{"compound": "Cs2TlTaS4", "space_group": "Aem2", "system": "wavelength: 2090", "method": "crystal optics for second-harmonic generation (r2SCAN+rVV10's bands, shifted to HSE06's gap)", "SHG walk-off angle (best PM direction, 2090 nm fundamental) [°]": 3.2, "Δn(2090 nm)": 0.120, "shortest wavelength generated by phase-matched frequency doubling [nm]": 473}
{"compound": "Cs2KNiO4", "space_group": "P21/m", "method": "r2SCAN+rVV10", "ΔH_f [eV per atom]": -1.23}
{"compound": "TaVMn2", "space_group": "Fm-3m", "method": "r2SCAN meta-GGA", "ΔH_f [eV per atom]": -0.09}
{"compound": "KPt4Ga2", "space_group": "I4/mcm", "method": "r2SCAN meta-GGA", "ΔH_f [eV per atom]": -0.39}
{"compound": "NaB3O5", "space_group": "C2/c", "method": "r2SCAN+rVV10", "bulk modulus B_0 [GPa]": 62}
{"compound": "ZrTcS2Br2", "space_group": "Imm2", "method": "r2SCAN meta-GGA", "ΔH_f [eV per atom]": -1.24}
{"compound": "KInBi2", "space_group": "Imm2", "method": "DFT (PBE)", "mean atomic volume [Å³ per atom]": 38.6}
{"compound": "Li4TiS4", "space_group": "P42/nmc", "method": "r2SCAN+rVV10", "mean atomic volume [Å³ per atom]": 19.8}
{"compound": "LiGaH4", "space_group": "P3121", "method": "r2SCAN meta-GGA", "bulk modulus B_0 [GPa]": 9}
{"compound": "Mg(OH)2·H2O", "space_group": "P21", "method": "r2SCAN+D3", "mass density [g/cm³]": 2.13, "ΔE vs. competing phases [meV atom⁻¹]": 25}
{"compound": "HfS2", "space_group": "P63/mmc", "method": "HSE06+D3", "calculated VBM–CBM gap [eV]": 0.55, "measured": "HfS2 (1T, CdI2-type, P-3m1): band gap 1.99 eV (300 K, optical absorption)"}
{"compound": "SeOBr2", "space_group": "P21", "method": "r2SCAN+D4", "magnetic moment per atom [μ_B/atom]": 0.00}
{"compound": "ErScNi4", "space_group": "F-43m", "method": "DFT (PBE)", "remark": "4f levels left out", "calculated VBM–CBM gap [eV]": 0.00}
{"compound": "Ca4SeS3", "space_group": "P2/c", "method": "an optimally tuned hybrid (PBE-based)", "tuned fraction of short-range exact exchange [%]": 36.9, "Wannier spread Ω of the orbital used for tuning [Å²]": 2.09}
{"compound": "CClF3", "space_group": "Cmc21", "method": "HSE06 hybrid DFT", "magnetic moment per atom [μ_B/atom]": 0.00}
{"compound": "Mn2FeO6", "space_group": "P1", "method": "r2SCAN+U", "remark": "the magnetic order is undecided", "maximum on-site magnetic moment [μB]": 3.88, "net magnetization [T]": 0.55, "energy of the lowest non-ferromagnetic order relative to the ferromagnetic state [meV per magnetic atom]": -7.2}
{"compound": "CeMgF6", "space_group": "R-3", "method": "r2SCAN+U", "ΔE vs. competing phases [meV atom⁻¹]": 38}
{"compound": "KB2H7", "space_group": "Imm2", "method": "DD-r2SCANH", "calculated VBM–CBM gap [eV]": 9.92}
{"compound": "chalcopyrite LiAlTe2", "system": "start: r²SCAN", "method": "G₀W₀@r2SCAN", "lowest direct QP gap from one-shot GW starting from r2SCAN [eV]": 3.74, "G₀W₀/r²SCAN gap difference E_g(direct) − E_g(fundamental) [eV]": 0.00}
{"compound": "SiB2O5", "space_group": "C2", "method": "DFT (PBE)", "mass density [g/cm³]": 1.13, "energy of cohesion [eV per atom]": 6.60}
{"compound": "CsGaF3", "space_group": "Fm-3m", "method": "r2SCAN meta-GGA", "ΔH_f [eV per atom]": -2.76}
{"compound": "NaLaTi2O6", "space_group": "R32", "method": "HSE06 hybrid DFT", "calculated minimum vertical gap between the valence and conduction bands [eV]": 3.72}
{"compound": "Zn3Al2CrO8", "space_group": "C2/m", "method": "r2SCAN+U", "magnetic moment per atom [μ_B/atom]": 0.00}
{"compound": "YCo2Ga3", "space_group": "P6/mmm", "method": "r2SCAN meta-GGA", "mass density [g/cm³]": 7.44, "ΔE vs. competing phases [meV atom⁻¹]": 51, "energy of cohesion [eV per atom]": 4.09, "electronic density of states at the Fermi level N(E_F) [per eV per atom]": 0.44}
{"compound": "PaPd2In", "space_group": "P63/mmc", "method": "r2SCAN meta-GGA", "remark": "the magnetic order is undecided", "magnetic moment per atom [μ_B/atom]": 0.13}
{"compound": "Be3PN", "space_group": "Imma", "method": "r2SCAN meta-GGA", "magnetic moment per atom [μ_B/atom]": 0.00}
{"compound": "Cs2KLaAs2", "space_group": "Ibam", "method": "HSE06 hybrid DFT", "calculated minimum vertical gap between the valence and conduction bands [eV]": 1.74}
{"compound": "Tl2PtS2", "space_group": "P31m", "method": "r2SCAN+rVV10", "ΔH_f [eV per atom]": -0.40}
{"compound": "YMnCo", "space_group": "I41md", "method": "r2SCAN meta-GGA", "ΔH_f [eV per atom]": 0.06}
{"compound": "PtGaAl", "space_group": "I4/mmm", "method": "r2SCAN meta-GGA", "mean atomic volume [Å³ per atom]": 17.4}
{"compound": "A-site-ordered perovskite BaLaCo2O6", "space_group": "P4/mmm", "system": "double counting: fixed, kelvin: 600", "method": "PBEsol+DMFT at 600 K with a fixed double counting", "relative DMFT spectral weight of the magnetic ions at the poorer gap edge (taken as 0 for no gap or a gap set by a wide band) [%]": 0.0}
{"compound": "SbBO3", "space_group": "I41", "method": "DFT (PBE)", "mass density [g/cm³]": 1.50, "ΔE vs. competing phases [meV atom⁻¹]": 84, "energy of cohesion [eV per atom]": 5.43}